Simulation summary

GLLB-SC run on NaCl-type barium monosulfide, biaxially strained by -0.75% in the (111) plane finished: theoretical smallest direct gap = 4.576 eV [observed: unstrained BaS (NaCl structure, Fm-3m): smallest direct gap = 3.94 eV (2 K, at X)]
PET-OMat-S (machine-learned potential) run on GaBP2 in P-4m2, tetragonal finished: mean lattice thermal conductivity at 300 K = 70.74 W/(m K), lattice thermal conductivity across the c axis at 300 K = 78.42 W/(m K), lattice thermal conductivity along the c axis at 300 K = 55.38 W/(m K), mean lattice thermal conductivity at 300 K with a single isotope of each element = 76.84 W/(m K)
HSE06 run on BN in Fmm2, +1% biaxial strain in the (010) plane finished: theoretical smallest direct gap = 5.832 eV [observed: BN (hexagonal (layered), P63/mmc): smallest direct gap = 6.42 eV (film, 300 K, photocurrent excitation spectroscopy)]
TASK run on BeTe in F-43m finished: electron effective mass = 0.35 m_e
PBEsol run on KInSe2 in I4/mcm, tetragonal finished: volume = 27.8 Å³/atom [observed: KInSe2 (C2/c): volume = 31.17 Å³/atom (diffraction)]
LDA (VWN) run on SrZn5 in P6/mmm, hexagonal, using the LaZn5 cell parameters finished: density of states within about 0.2 eV of the Fermi level = 0.386 states/eV per atom
PBEsol run on orthorhombic nickel monosilicide in Pnma, orthorhombic finished: bulk modulus = 184 GPa [observed: bulk modulus = 165 GPa (powder, 300 K, synchrotron X-ray diffraction in a diamond anvil cell)]
PBE+SOC run on ZrGeSb in P4/nmm, tetragonal, using the TiGeSb cell parameters finished: density of states within about 0.2 eV of the Fermi level = 0.297 states/eV per atom
PET-MAD-S 1.6 (machine-learned potential) run on Sc2BAlN4 in R3m, rhombohedral finished: volume = 9.1 Å³/atom
SCAN run on defect chalcopyrite HgAl2S4 finished: theoretical band gap = 2.64 eV
PBE run on ScAlN2 in P4/mmm, tetragonal, -0.5% [110] uniaxial strain finished: volume = 10.2 Å³/atom
optB88-vdW run on Al3P2N in Cmc2_1, orthorhombic finished: theoretical band gap = 2.08 eV
GW (G₀W₀@PBE) run on cubic strontium dichloride, biaxially strained by +0.5% in the (110) plane finished: theoretical band gap = 7.72 eV [observed: unstrained SrCl2 (Fm-3m): band gap = 7.5 eV (Cl K and L2)]
PBE run on Ti2CN in P4/mmm finished: density of states within about 0.4 eV of the Fermi level = 0.309 states/eV per atom
PBE run on AlBAs2 in P-4m2, tetragonal, at 2 GPa finished: theoretical smallest direct gap = 0.698 eV
LDA (VWN) run on VWSi4 in Cmmm, on the lattice of TaWSi4 finished: density of states within about 0.2 eV of the Fermi level = 0.349 states/eV per atom
PBEsol run on calcite-type scandium orthoborate (remark: without LO-TO splitting) finished: highest zone-center phonon = 1216 cm-1
PBEsol run on Sn2GeSi in P-4m2, tetragonal, +1% [001] uniaxial strain finished: volume = 27.8 Å³/atom
r2SCAN run on WNb in Pm-3m, cubic, using the WMo cell parameters finished: density of states within about 0.2 eV of the Fermi level = 0.518 states/eV per atom, mean Fermi velocity = 9.102 10⁵ m/s
MACE-MPA-0 (machine-learned potential) run on BaAl4 in I4/mmm, tetragonal finished: volume = 23.7 Å³/atom
GW (G₀W₀@PBE) run on potassium metatantalate (KTaO3) in Pm-3m, cubic, biaxially strained by +1.2% in the (001) plane finished: theoretical smallest direct gap = 4.028 eV [observed: unstrained KTaO3 (Pm-3m): smallest direct gap = 4.35 eV (single crystal, spectroscopic ellipsometry)]
revTPSS run on KMgP in P4/nmm, tetragonal finished: electron effective mass = 0.21 m_e
r2SCAN+D3(BJ) run on zincblende gallium monophosphide in F-43m, cubic finished: electron effective mass = 0.30 m_e [observed: electron mass = 0.35 m_e (zincblende, X minimum)]
BLYP run on CrB-type niobium monoboride in Cmcm, orthorhombic finished: volume = 12.0 Å³/atom [observed: volume = 11.39 Å³/atom (diffraction)]